{"compound": "hexagonal InN", "measured": "a = 3.545, c = 5.703 Å (wurtzite, 298 K), density = 6.89 g/cm³ (298 K, Archimedean displacement)", "method": "r²SCAN", "lattice constant a [Å]": 3.548, "lattice constant c [Å]": 5.722, "density [g/cm³]": 6.861, "mean distance to the nearest neighbour [Å]": 2.161, "shortest distance from N to its first shell of neighbours [Å]": 2.161, "longest distance from N to its first shell of neighbours [Å]": 2.171}
{"compound": "Re4Fe2PtNi3", "space_group": "P4mm", "method": "r2SCAN-L", "magnetic moment [μB/atom]": 0.5}
{"compound": "UGeSe", "space_group": "I4/mmm", "system": "under uniaxial strain of +1.5% in the [001] direction", "measured": "unstrained UGeSe (I4/mmm): volume = 21.87 Å³/atom (diffraction)", "method": "PET-OMat-S (machine-learned potential)", "volume [Å³/atom]": 22}
{"compound": "Na₂Al₂As₃", "space_group": "P2₁/c", "system": "biaxial ε_∥ = -2.4%, (010) plane", "method": "GGA-PBEsol", "lowest optical phonon at the zone centre (negative if imaginary) [cm⁻¹]": 30.66}
{"compound": "Sn₂H₂Cl₄", "space_group": "P2₁/c", "system": "at 0.5 gigapascals", "method": "r2SCAN+rVV10", "longest distance from H to its first shell of neighbours [Å]": 1.697, "change in volume [%]": -4.381}
{"compound": "Na₂H₄ScO₄Cl", "space_group": "P4/nmm", "method": "AM05", "computed band gap [eV]": 4.7}
{"compound": "rhombohedral LaAlO₃", "space_group": "R3̄c", "system": "+2.4% shear deformation between [11̄00] and [112̄0]", "measured": "unstrained LaAlO3 (perovskite, R-3c): band gap = 5.6 eV", "method": "r2SCAN0", "computed smallest direct gap [eV]": 6.330}
{"compound": "Sc₅SiTe₄", "space_group": "I4/m", "system": "biaxial ε_∥ = +1.5%, (001) plane", "method": "LDA", "computed band gap [eV]": 0.0}
{"compound": "Pt₇Al", "space_group": "Fm3̄m", "method": "MS0", "remark": "doubtful", "density of states within about 0.2 eV of the Fermi level [states/eV per atom]": 0.993}
{"compound": "Cd4ZnO5", "space_group": "I4", "method": "MACE-MPA-0 (machine-learned potential)", "lowest optical phonon at the zone centre (negative if imaginary) [cm⁻¹]": 102.8}
{"compound": "Sr₂AgHgBi₂", "space_group": "P3m1", "system": "biaxial ε_∥ = -1.5%, (0001) plane", "method": "MACE-MPA-0 (machine-learned potential)", "energy relative to the unstrained cell [meV/atom]": 2.007, "mean in-plane stress, positive in tension [GPa]": -0.695}
{"compound": "ZrPt₅Co₂", "space_group": "I4/mmm", "system": "AFM, alternating (001) planes", "method": "r²SCAN", "volume [Å³/atom]": 15}
{"compound": "Nb₂Mo₅", "space_group": "I4/mmm", "method": "GGA-PBEsol", "lowest optical phonon at the zone centre (negative if imaginary) [cm⁻¹]": 84.34}
{"compound": "Hf2WC2N", "space_group": "Imm2", "method": "r2SCAN+SOC", "density of states within about 0.2 eV of the Fermi level [states/eV per atom]": 0.292}
{"compound": "HfZr₂O", "space_group": "C2", "system": "at 9 gigapascals", "method": "GGA-PBEsol", "volume [Å³/atom]": 16}
{"compound": "YScTe", "space_group": "P4/nmm", "method": "r²SCAN", "lattice constant a [Å]": 4.245, "lattice constant c [Å]": 8.368, "density [g/cm³]": 5.758, "mean distance to the nearest neighbour [Å]": 3.053}